Computed values

formula & symmetry & case & functional & remark & result & experiment \\
\hline
Ba3HfSn2O9 & Pmmm & on the lattice of Ba3HfTi2O9 & mBJ & - & hole effective mass (harmonic mean over directions) 1.855 m_0 & - \\
Ni2In-type dicobalt germanide & - & under 20 GPa & PET-MAD-S 1.6 (machine-learned potential) & - & average volume per atom 10.2 Å3/atom & - \\
TiAl & P2/m & +4.5% shear strain between [001] and [010] & r²SCAN & - & calculated bandgap 0.00 eV & unstrained TiAl (phase not stated): band gap 0 eV (metallic, no gap) \\
Fe3NiB2 & Fmm2 & - & MACE-MPA-0 (machine-learned potential) & - & average volume per atom 9.0 Å3/atom & - \\
monoclinic Ni$_{3}$Pd$_{4}$Co$_{3}$ & Cm & under uniaxial strain of -1.6% in the [100] direction & GGA-PBEsol & - & magnetization M 0.89 μ_B/atom & - \\
monoclinic PdPtTe$_{4}$ & C2/m & +0.8% equibiaxial strain in (001) & GGA-PBEsol & - & near-Fermi-level density of states (DOS, window half-width ≈ 0.2 eV) 0.456 states/eV per atom; strain energy E$_{s}$ 0.957 meV/atom; average in-plane stress (tensile positive) 0.765 GPa & - \\
tetragonal SnPbTe$_{2}$ & P4/mmm & under uniaxial strain of +2.4% in the [001] direction, other dimensions fixed & WC & doubtful: the gap is so narrow that the bands may be crossed or inverted & calculated smallest valence-to-conduction band gap at the same k-point 0.096 eV & - \\
monoclinic In$_{3}$Sc$_{2}$Y$_{3}$N$_{8}$ & Cm & +3% equibiaxial strain in (010) & PET-OMAD-S (machine-learned potential) & - & strain energy E$_{s}$ 24.19 meV/atom; average in-plane stress (tensile positive) 9.825 GPa & - \\
rhombohedral GaAlN$_{2}$ & R3m & - & RPBE & - & average volume per atom 11.4 Å3/atom & - \\
monoclinic hafnium zirconate & Pc & under 3 GPa & r²SCAN & - & calculated smallest valence-to-conduction band gap at the same k-point 4.360 eV & - \\
SnAsF & F-43m & at 3 GPa & r2SCANh & doubtful: the run may have ended in a false, metastable or unconverged electronic or spin state & calculated smallest valence-to-conduction band gap at the same k-point 0.253 eV & - \\
tetragonal RuCoGeSi & P4mm & -2% equibiaxial strain in (110) & LDA & - & near-Fermi-level density of states (DOS, window half-width ≈ 0.2 eV) 0.696 states/eV per atom; mean Fermi velocity ⟨v$_{F}$⟩ 2.383 10⁵ m/s; strain energy E$_{s}$ 15.29 meV/atom; average in-plane stress (tensile positive) -10.25 GPa & - \\
Pb2CdBr6 & P3m1 & - & LDA & - & lowest q = 0 optical phonon frequency ν$_{opt}$ (minus sign if imaginary) 16.59 1/cm & - \\
tetragonal Al$_{5}$Rh$_{2}$Ru$_{3}$ & P4/mmm & -1% equibiaxial strain in (100) & vdW-DF-cx & doubtful: the k-mesh, or the interpolation on it, may be too coarse & DOS at E$_{F}$ 0.570 states/eV per atom & - \\
trigonal ZnMgSe$_{2}$ & P3m1 & - & GGA-PBE & - & bulk elastic modulus 50 GPa & - \\
orthorhombic tungstic oxide & Cmcm & under uniaxial strain of -2% in the [100] direction & MACE-MPA-0 (machine-learned potential) & - & average volume per atom 14.4 Å3/atom & unstrained WO3 (P21/c): volume 13.22 Å³/atom (diffraction) \\